{"compound": "σ-Ta2Al", "space_group": "P4_2/mnm", "method": "r2SCAN+rVV10", "formation energy [eV/atom]": -0.29, "expt.": "formation enthalpy = -34.2 kJ/mol (298 K, Knudsen effusion mass spectrometry)"}
{"compound": "MnBr2", "space_group": "P-3m1", "method": "optB86b-vdW", "formation energy [eV/atom]": -0.79, "expt.": "formation enthalpy = -384.9 kJ/mol (hexagonal, 298 K)"}
{"compound": "KSb", "space_group": "P2_1/c", "method": "r²SCAN", "formation energy [eV/atom]": -0.58, "expt.": "formation enthalpy = -82.42 kJ/mol (298.15 K, National Bureau of Standards selected value)"}
{"compound": "Ca2AlNbO6", "space_group": "P2_1/c", "method": "revPBE", "formation energy [eV/atom]": -2.81}
{"compound": "B4C", "space_group": "Cm", "method": "BEEF-vdW", "formation energy [eV/atom]": -0.11, "expt.": "B4C (R-3m): formation enthalpy = -17.1 kcal/mol (298 K)"}
{"compound": "Ti3O5(OH)2", "space_group": "C2/m", "method": "vdW-DF-cx", "formation energy [eV/atom]": -2.56}
{"compound": "β-NbPt3", "method": "optB88-vdW", "formation energy [eV/atom]": -0.68}
{"compound": "BaCu2GeS4", "space_group": "P3_121", "method": "r²SCAN", "formation energy [eV/atom]": -0.97}
{"compound": "AuCd-type MoPt", "method": "revPBE+D3", "formation energy [eV/atom]": -0.35}
{"compound": "L12 Ni3Si", "method": "rev-vdW-DF2", "formation energy [eV/atom]": -0.45, "expt.": "formation enthalpy = -35.5 kcal/mol (298 K)"}
{"compound": "rock-salt EuS", "space_group": "Fm-3m", "method": "r²SCAN", "formation energy [eV/atom]": -2.46, "expt.": "formation enthalpy = -451.9 kJ/mol (cubic, 298 K)"}
{"compound": "sulvanite Cu3NbS4", "method": "revPBE+D3", "formation energy [eV/atom]": -0.47}
{"compound": "rock-salt LaN", "space_group": "Fm-3m", "method": "PET-OMat (a learned potential that was trained on PBE), at its own relaxed structure and not DFT's", "formation energy [eV/atom]": -1.31, "expt.": "formation enthalpy = -302 kJ/mol (rock salt)"}
{"compound": "B2 ScRu", "method": "r2SCAN0", "formation energy [eV/atom]": -0.74, "expt.": "formation enthalpy = -89 kJ/mol (powder, direct synthesis calorimetry)"}
{"compound": "manganosite (MnO)", "method": "BLYP", "formation energy [eV/atom]": -1.38, "expt.": "formation enthalpy = -90.8 kcal/mol (298 K)"}
{"compound": "Tl2Hg3Se4", "space_group": "C2/c", "method": "B3LYP", "remark": "it relaxed far from the starting structure", "formation energy [eV/atom]": -0.31}
{"compound": "RhSb3", "space_group": "Im-3", "method": "RPBE", "formation energy [eV/atom]": -0.38, "expt.": "formation enthalpy = -135.2 kJ/mol (powder, high-temperature direct synthesis calorimetry)"}
{"compound": "K3SmAs2S8", "space_group": "C2/c", "method": "vdW-DF3-opt2", "formation energy [eV/atom]": -0.96}
{"compound": "CeRh3", "space_group": "Pm-3m", "method": "B3LYP", "formation energy [eV/atom]": -0.73}
{"compound": "CaFe4Sb12 skutterudite", "method": "r2SCAN+D3", "formation energy [eV/atom]": -0.11}
{"compound": "GdPt", "space_group": "Pnma", "method": "r²SCAN", "formation energy [eV/atom]": -1.29, "expt.": "formation enthalpy = -218.6 kJ/mol (powder, direct synthesis calorimetry)"}
{"compound": "Ni3P", "space_group": "I-4", "method": "GGA-PBEsol", "formation energy [eV/atom]": -0.52, "expt.": "formation enthalpy = -47.83 kcal/mol (298 K)"}
{"compound": "NbI5", "space_group": "P-1", "method": "r2SCAN+D4", "formation energy [eV/atom]": -0.54, "expt.": "NbI5 (phase not stated): formation enthalpy = -270.47 kJ/mol (298 K)"}
{"compound": "MgAl2O4 spinel", "method": "rVV10", "formation energy [eV/atom]": -3.17, "expt.": "formation enthalpy = -2299.1 kJ/mol (298.15 K, oxide melt solution calorimetry)"}